{"compound": "PtPb", "space_group": "P63/mmc", "system": "+0.5% biaxial strain in the (10-10) plane", "method": "PBEsol", "c [Å]": 5.493, "crystal density [g/cm³]": 15.26, "average nearest-neighbor distance [Å]": 2.788, "minimum first-shell coordination distance d_min of Pt [Å]": 2.746, "longest Pt–X distance (X = first-shell neighbor) [Å]": 2.833, "εzz (z normal to the (10-10) plane) [%]": -0.622, "expt.": "unstrained PtPb (NiAs type (B8), P63/mmc): a = 4.25, c = 5.46 Å"}
{"compound": "HfZrNbN3", "space_group": "P-3m1", "system": "+1% uniaxial strain along [11-20]", "method": "PBE", "c [Å]": 15.57, "crystal density [g/cm³]": 9.698, "average nearest-neighbor distance [Å]": 2.239, "minimum first-shell coordination distance d_min of Zr [Å]": 2.276, "longest Zr–X distance (X = first-shell neighbor) [Å]": 2.311, "⟨ε⊥⟩ [%]": -0.319}
{"compound": "GeSc2Se2Te2", "space_group": "I-4m2", "system": "+3% uniaxial deformation along [100]", "method": "PBEsol", "c [Å]": 11.41, "crystal density [g/cm³]": 5.213, "average nearest-neighbor distance [Å]": 2.763, "minimum first-shell coordination distance d_min of Ge [Å]": 2.792, "longest Ge–X distance (X = first-shell neighbor) [Å]": 2.915, "⟨ε⊥⟩ [%]": -0.308}
{"compound": "CrNbS2O10", "space_group": "P4", "system": "+2% uniaxial strain along [100]", "method": "PBEsol", "c [Å]": 3.815, "crystal density [g/cm³]": 3.800, "average nearest-neighbor distance [Å]": 1.580, "minimum first-shell coordination distance d_min of Nb [Å]": 1.897, "longest Nb–X distance (X = first-shell neighbor) [Å]": 2.061, "⟨ε⊥⟩ [%]": -0.137}
{"compound": "alpha-Sc", "system": "(10-10) biaxial strain, ε = +2.25%", "method": "r2SCAN", "c [Å]": 5.308, "crystal density [g/cm³]": 2.913, "average nearest-neighbor distance [Å]": 3.276, "minimum first-shell coordination distance d_min of Sc [Å]": 3.276, "longest Sc–X distance (X = first-shell neighbor) [Å]": 3.404, "εzz (z normal to the (10-10) plane) [%]": -1.594, "expt.": "unstrained Sc (hcp, P63/mmc): a = 3.309, c = 5.256 Å; unstrained Sc (α, P63/mmc): density 2.989 g/cm³ (273 K)"}
{"compound": "FeCoPd", "space_group": "I4mm", "method": "PBEsol", "remark": "doubtful", "c [Å]": 9.965}
{"compound": "tetragonal perovskite TiBaO3", "system": "+1% uniaxial deformation along [001]", "method": "PBE", "remark": "doubtful", "c [Å]": 4.223, "expt.": "unstrained TiBaO3 (tetragonal perovskite, P4mm): a = 3.99, c = 4.04 Å"}
{"compound": "NiRuGe4", "space_group": "R-3m", "system": "(10-10) biaxial strain, ε = +1%", "method": "r2SCAN", "c [Å]": 20.40, "crystal density [g/cm³]": 7.717, "average nearest-neighbor distance [Å]": 2.475, "minimum first-shell coordination distance d_min of Ni [Å]": 2.462, "longest Ni–X distance (X = first-shell neighbor) [Å]": 2.495, "εzz (z normal to the (10-10) plane) [%]": -1.317}
{"compound": "InCuF2Cl2", "space_group": "P4mm", "method": "PBE+D3(BJ)", "remark": "doubtful", "c [Å]": 7.757}
{"compound": "Ti2CN", "space_group": "P4/mmm", "system": "+1.6% uniaxial strain along [100]", "method": "PBEsol", "c [Å]": 4.240, "crystal density [g/cm³]": 5.226, "average nearest-neighbor distance [Å]": 2.120, "minimum first-shell coordination distance d_min of Ti [Å]": 2.120, "longest Ti–X distance (X = first-shell neighbor) [Å]": 2.136, "⟨ε⊥⟩ [%]": -0.323}
{"compound": "MnCr2O4", "space_group": "I41md", "system": "+1.5% biaxial strain in the (100) plane", "method": "PBEsol", "c [Å]": 8.311, "crystal density [g/cm³]": 5.043, "average nearest-neighbor distance [Å]": 1.989, "minimum first-shell coordination distance d_min of Cr [Å]": 1.981, "longest Cr–X distance (X = first-shell neighbor) [Å]": 2.007, "εzz (z normal to the (100) plane) [%]": -1.507, "expt.": "unstrained MnCr2O4 (phase not stated): density 4.97 g/cm³ (293 K, cubic)"}
{"compound": "SnSiGe2", "space_group": "P-4m2", "system": "(100) biaxial strain, ε = +1.5%", "method": "PBE", "c [Å]": 6.022, "crystal density [g/cm³]": 4.623, "average nearest-neighbor distance [Å]": 2.529, "minimum first-shell coordination distance d_min of Ge [Å]": 2.480, "longest Ge–X distance (X = first-shell neighbor) [Å]": 2.667, "εzz (z normal to the (100) plane) [%]": -0.729}
{"compound": "PbS2", "space_group": "I4/mcm", "system": "(100) biaxial strain, ε = -0.5%", "method": "r2SCAN", "c [Å]": 7.515, "crystal density [g/cm³]": 6.335, "average nearest-neighbor distance [Å]": 2.407, "minimum first-shell coordination distance d_min of S [Å]": 2.070, "longest S–X distance (X = first-shell neighbor) [Å]": 2.070, "εzz (z normal to the (100) plane) [%]": 0.581}
{"compound": "Ga4N3P", "space_group": "P3m1", "system": "(10-10) biaxial strain, ε = -4.5%", "method": "PBE", "c [Å]": 10.70, "crystal density [g/cm³]": 5.627, "average nearest-neighbor distance [Å]": 1.970, "minimum first-shell coordination distance d_min of P [Å]": 2.192, "longest P–X distance (X = first-shell neighbor) [Å]": 2.296, "εzz (z normal to the (10-10) plane) [%]": 3.245}
{"compound": "Rh3Ru7", "space_group": "P3m1", "system": "(10-10) biaxial strain, ε = +2%", "method": "PBEsol", "c [Å]": 21.75, "crystal density [g/cm³]": 12.28, "average nearest-neighbor distance [Å]": 2.639, "minimum first-shell coordination distance d_min of Rh [Å]": 2.674, "longest Rh–X distance (X = first-shell neighbor) [Å]": 2.767, "εzz (z normal to the (10-10) plane) [%]": -1.283}
{"compound": "W4S3Te5", "space_group": "P3m1", "method": "rVV10", "remark": "doubtful", "c [Å]": 27.10}
{"compound": "Zr2Co2In", "space_group": "P4/mbm", "system": "+3% uniaxial strain along [100]", "method": "PBEsol", "c [Å]": 3.225, "crystal density [g/cm³]": 8.327, "average nearest-neighbor distance [Å]": 2.640, "minimum first-shell coordination distance d_min of Zr [Å]": 2.626, "longest Zr–X distance (X = first-shell neighbor) [Å]": 2.713, "⟨ε⊥⟩ [%]": -1.036, "expt.": "unstrained Zr2Co2In (P4/mbm): a = 7.205, c = 3.316 Å (powder, X-ray diffraction)"}
{"compound": "SiO2", "space_group": "P6422", "system": "-1% uniaxial strain along [11-20]", "method": "r2SCAN", "c [Å]": 5.573, "crystal density [g/cm³]": 2.442, "average nearest-neighbor distance [Å]": 1.607, "minimum first-shell coordination distance d_min of Si [Å]": 1.606, "longest Si–X distance (X = first-shell neighbor) [Å]": 1.608, "⟨ε⊥⟩ [%]": 0.323, "expt.": "unstrained SiO2 (β-quartz, P6222): a = 4.999, c = 5.459 Å, density 2.53 g/cm³"}
{"compound": "AlGaP2", "space_group": "P-4m2", "system": "+0.75% uniaxial deformation along [100]", "method": "PBE", "c [Å]": 5.483, "crystal density [g/cm³]": 3.140, "average nearest-neighbor distance [Å]": 2.385, "minimum first-shell coordination distance d_min of Ga [Å]": 2.389, "longest Ga–X distance (X = first-shell neighbor) [Å]": 2.395}
{"compound": "PtSbTe3", "space_group": "R-3m", "method": "rev-vdW-DF2", "remark": "doubtful", "c [Å]": 57.32}
{"compound": "MnSe", "space_group": "R-3m", "system": "+2% biaxial strain in the (11-20) plane", "method": "PBEsol", "c [Å]": 9.323, "crystal density [g/cm³]": 5.845, "average nearest-neighbor distance [Å]": 2.655, "minimum first-shell coordination distance d_min of Mn [Å]": 2.655, "longest Mn–X distance (X = first-shell neighbor) [Å]": 2.700, "εzz (z normal to the (11-20) plane) [%]": -1.477, "expt.": "unstrained MnSe (cubic, Fm-3m): density 5.45 g/cm³ (298 K)"}
{"compound": "rorisite (CaFCl)", "space_group": "P4/nmm", "system": "(100) biaxial strain, ε = +2.4%", "method": "PBE", "c [Å]": 7.125, "crystal density [g/cm³]": 2.867, "average nearest-neighbor distance [Å]": 2.560, "minimum first-shell coordination distance d_min of F [Å]": 2.341, "longest F–X distance (X = first-shell neighbor) [Å]": 2.418, "εzz (z normal to the (100) plane) [%]": -1.580, "expt.": "unstrained CaFCl (PbFCl type, P4/nmm): a = 3.894, c = 6.818 Å (single crystal, X-ray diffraction)"}
{"compound": "ZrHfSi2O8", "space_group": "I-4m2", "system": "+1.2% uniaxial deformation along [100]", "method": "PBE", "c [Å]": 5.997, "crystal density [g/cm³]": 5.622, "average nearest-neighbor distance [Å]": 1.724, "minimum first-shell coordination distance d_min of O [Å]": 1.640, "longest O–X distance (X = first-shell neighbor) [Å]": 1.642, "⟨ε⊥⟩ [%]": -0.200}
{"compound": "TiZrHf2O8", "space_group": "P-42m", "system": "-1.6% uniaxial deformation along [100]", "method": "PBE", "c [Å]": 5.113, "crystal density [g/cm³]": 7.945, "average nearest-neighbor distance [Å]": 1.993, "minimum first-shell coordination distance d_min of Zr [Å]": 2.127, "longest Zr–X distance (X = first-shell neighbor) [Å]": 2.312, "⟨ε⊥⟩ [%]": 0.463}
{"compound": "wurtzite ZnS", "space_group": "P63mc", "system": "-1% biaxial strain in the (10-10) plane", "method": "PBE", "c [Å]": 6.244, "crystal density [g/cm³]": 4.053, "average nearest-neighbor distance [Å]": 2.348, "minimum first-shell coordination distance d_min of Zn [Å]": 2.348, "longest Zn–X distance (X = first-shell neighbor) [Å]": 2.354, "εzz (z normal to the (10-10) plane) [%]": 0.806, "expt.": "unstrained ZnS (wurtzite 2H, P63mc): density 4.09 g/cm³ (X-ray density); unstrained ZnS (wurtzite, P63mc): a = 3.811, c = 6.234 Å (from (10-10) surface unit mesh, LEED intensity analysis)"}
{"compound": "hexagonal-diamond Ge", "system": "(10-10) biaxial strain, ε = -1.6%", "method": "PBEsol", "c [Å]": 6.501, "crystal density [g/cm³]": 5.380, "average nearest-neighbor distance [Å]": 2.437, "minimum first-shell coordination distance d_min of Ge [Å]": 2.437, "longest Ge–X distance (X = first-shell neighbor) [Å]": 2.451, "εzz (z normal to the (10-10) plane) [%]": 0.771, "expt.": "Ge (P63/mmc): a = 3.986, c = 6.577 Å (nanostructure, synchrotron X-ray diffraction); unstrained Ge (diamond, Fd-3m): density 5.36 g/cm³ (293 K)"}
{"compound": "BaTe3", "space_group": "P-421m", "system": "-1.2% uniaxial strain along [100]", "method": "PBEsol", "c [Å]": 4.261, "crystal density [g/cm³]": 6.500, "longest Te–X distance (X = first-shell neighbor) [Å]": 3.072, "⟨ε⊥⟩ [%]": 0.419, "expt.": "unstrained BaTe3 (P-421m): a = 7.915, c = 4.43 Å"}
{"compound": "Ti2SrBaO6", "space_group": "I4mm", "system": "+1% uniaxial deformation along [100]", "method": "PBEsol", "c [Å]": 7.924, "crystal density [g/cm³]": 5.593, "average nearest-neighbor distance [Å]": 2.089, "minimum first-shell coordination distance d_min of Ba [Å]": 2.765, "longest Ba–X distance (X = first-shell neighbor) [Å]": 2.832, "⟨ε⊥⟩ [%]": -0.302}
{"compound": "Hf2GeSiO8", "space_group": "I-4", "method": "PBEsol", "remark": "doubtful", "c [Å]": 10.45}
{"compound": "CuPrO2", "space_group": "R-3m", "system": "-1% uniaxial deformation along [1-100]", "method": "PBE", "c [Å]": 17.15, "crystal density [g/cm³]": 5.672, "average nearest-neighbor distance [Å]": 1.963, "minimum first-shell coordination distance d_min of O [Å]": 1.823, "longest O–X distance (X = first-shell neighbor) [Å]": 1.823, "⟨ε⊥⟩ [%]": 0.374, "expt.": "unstrained CuPrO2 (delafossite, R-3m): a = 3.752, c = 17.086 Å"}
{"compound": "Ag6Mg", "space_group": "I4/mmm", "system": "-0.5% uniaxial deformation along [100]", "method": "PBEsol", "c [Å]": 27.71, "crystal density [g/cm³]": 9.441, "average nearest-neighbor distance [Å]": 2.856, "minimum first-shell coordination distance d_min of Mg [Å]": 2.860, "longest Mg–X distance (X = first-shell neighbor) [Å]": 2.927, "⟨ε⊥⟩ [%]": 0.199}
{"compound": "CdI2-type MgCl2", "system": "(0001) biaxial strain, ε = +1%", "method": "r2SCAN+D3(BJ)", "remark": "doubtful", "c [Å]": 5.793, "expt.": "unstrained MgCl2 (P-3m1): a = 3.641, c = 5.927 Å (diffraction)"}